Cs2CrO4 (Pnma) | r2SCANh | computed least direct gap: 4.44 eV
orthorhombic I | BEEF-vdW | volume: 50.0 Å³/atom [experimental value: volume = 42.63 Å³/atom (diffraction)]